Computed values

1. GeSiC (space group I41md), (110) surface, 5.9 Å film: r2SCAN+SOC (remark: doubtful: it includes the strain energy of another functional's geometry) surface energy 1.86 J m⁻²
2. GaPt6Y (space group No. 123), neutral platinum vacancy (next to 8 Pt and 4 Y), 32-atom supercell, elemental reference states: HSE06 (remark: doubtful: it includes the strain energy of another functional's geometry) defect formation enthalpy ΔHf 1.84 eV
3. Cd8S3Se5 (space group No. 156), neutral cadmium vacancy (site 1 of 8), 48-atom supercell, elemental reference states: PBEsol (remark: doubtful) defect formation enthalpy ΔHf 3.75 eV
4. CuNi2Te4S2 (space group No. 8): r2SCAN+D3(BJ) V/N 20.0 Å³/atom
5. InCu2ScO4 (space group No. 12), substitutional nickel on the copper site (site 2 of 3), on 1 of 8 sublattice sites: HSE06 theoretical width of the largest electronic gap close to EF 2.030 eV, theoretical energy gap between occupied and unoccupied states 2.030 eV, net spin magnetic moment per cell 1 μB, largest local magnetic moment (spin contribution) 1.012 μB
6. (110)-oriented MoW5 surface (space group No. 123), slab thickness = 4.5 Å: PBEsol surface energy 3.35 J m⁻²
7. (100)-oriented Al2Ta3 surface (space group No. 127), slab thickness = 10.4 Å: EAM (force field) surface energy 1.11 J m⁻²
8. (100)-oriented Al2Ir2La surface (space group No. 129), slab thickness = 10.7 Å: r2SCAN mean nearest-neighbour (NN) spacing 2.589 Å, slab thickness between the outermost nuclei 9.014 Å, shortest interatomic distance 2.412 Å
9. PdPt2NiGe2 (space group P3m1), (11-20) surface, 8.0 Å film: r2SCAN mean nearest-neighbour (NN) spacing 2.406 Å, slab thickness between the outermost nuclei 6.149 Å, shortest interatomic distance 2.320 Å
10. BaMg2PNO8 (space group P3): rSCAN (remark: doubtful: the cell and its end members may not have kept one structure) mixing energy relative to BaMg2P2O8 and BaMg2N2O8 in the P-3 structure 16.93 meV/atom
11. In4NP2As (space group No. 38), neutral oxygen interstitial defect, 32-atom supercell, elemental reference states: PBEsol defect formation enthalpy ΔHf -1.79 eV
12. FeNb4P (space group No. 124), substitutional zirconium on the niobium site, on 1 of 16 sublattice sites: r2SCAN N(E) within ~0.4 eV of EF 0.888 states/eV per atom
13. ZnRhHf2 (space group No. 123): r2SCAN V/N 17.5 Å³/atom
14. Au5Pd4, (100)-oriented film, film thickness ~8 Å, {110}-oriented with respect to the parent cubic axes, Ag in place of the outermost Au: MGGAC work function φ 4.60 eV
15. (11-20)-oriented Ti2C surface (space group No. 164), slab thickness = 9.1 Å: r2SCAN surface energy 2.78 J m⁻²
16. ZnPdLaGe2 (space group No. 119), neutral lanthanum antisite on the palladium site, periodic cell with 25 atoms: r2SCAN average outward relaxation of the first-neighbor shell around the defect 0.254 Å, largest displacement of a host atom 0.259 Å
17. (0001)-oriented ZnMg4Ca2 surface (space group No. 166), slab thickness = 7.4 Å: PBEsol+D3(BJ) (remark: doubtful) N(E) within ~0.2 eV of EF 0.564 states/eV per atom
18. SnRu3Sc2 (space group No. 164), substitutional iron on the ruthenium site (next to 6 Sc and 2 Sn), on 1 of 18 sublattice sites: r2SCAN N(E) within ~0.4 eV of EF 0.634 states/eV per atom, spin polarisation near the Fermi level -2.45 %, net spin magnetic moment per cell 2.417 μB, largest local magnetic moment (spin contribution) 2.836 μB
19. CuNb2Se6 (space group C2/m): r2SCAN+D3(BJ) ΔEf -0.69 eV/atom
20. BiSc4Sb2 (space group No. 122): HSE06 N(E) within ~0.4 eV of EF 0.841 states/eV per atom
21. TiZr2S4Se2 (space group No. 8), neutral sulfur vacancy (site 4 of 4), 36-atom supercell, elemental reference states: SevenNet-l3i5 (machine-learned potential) (remark: doubtful: it includes the strain energy of another functional's geometry) defect formation enthalpy ΔHf 2.31 eV
22. (10-10)-oriented Pt5Fe surface (space group No. 189), slab thickness = 16.5 Å: r2SCAN+rVV10 work function φ 5.30 eV
23. Co5Ir (space group No. 189), substitutional manganese on the cobalt site (next to 9 Co and 3 Ir), on 1 of 30 sublattice sites: r2SCAN+rVV10 N(E) within ~0.4 eV of EF 0.838 states/eV per atom, spin polarisation near the Fermi level -60.24 %, net spin magnetic moment per cell 60.45 μB, largest local magnetic moment (spin contribution) 3.451 μB
24. Ac2O3 (space group No. 164), neutral actinium vacancy, periodic cell with 30 atoms: PBEsol net spin magnetic moment per cell 3 μB, largest local magnetic moment (spin contribution) 0.298 μB
25. (100)-oriented Zn5STe4 surface (space group No. 44), slab thickness = 8.4 Å: PBEsol surface energy 0.32 J m⁻²
26. β-CuCNS (space group No. 160): HISS+SOC theoretical VBM–CBM gap 4.03 eV; vs experiment: band gap 3.6 eV (beta, hexagonal (rhombohedral), powder, UV-visible absorption)
27. AlIn4As3Sb2 (space group No. 160): optB86b-vdW N(E) within ~0.4 eV of EF 0.064 states/eV per atom
28. IrRhZnIn (space group P-43m): r2SCAN G_VRH 84.84 GPa, VRH Young's modulus 222.8 GPa, C11 281.8 GPa, C12 157.3 GPa, C44 104.4 GPa, polycrystalline Poisson's ratio ν (Hill average) 0.313
29. SnAgPd2 (space group No. 225): MACE-MPA-0 (machine-learned potential) V/N 17.3 Å³/atom
30. GaPt2Ti2Sb (space group No. 122): PET-OMat-S+D3(BJ) (machine-learned potential) (remark: without LO-TO splitting) top zone-centre optical mode 294 cm-1
31. GaCo2Fe (space group No. 123), neutral cobalt antisite on the iron site, 32-atom supercell, elemental reference states: r2SCAN defect formation enthalpy ΔHf 0.33 eV
32. SrZnSbF (space group P4/nmm), neutral O interstitial, 32-atom cell, from the pure elements: HSE06 (remark: doubtful: it includes the strain energy of another functional's geometry) defect formation enthalpy ΔHf -1.52 eV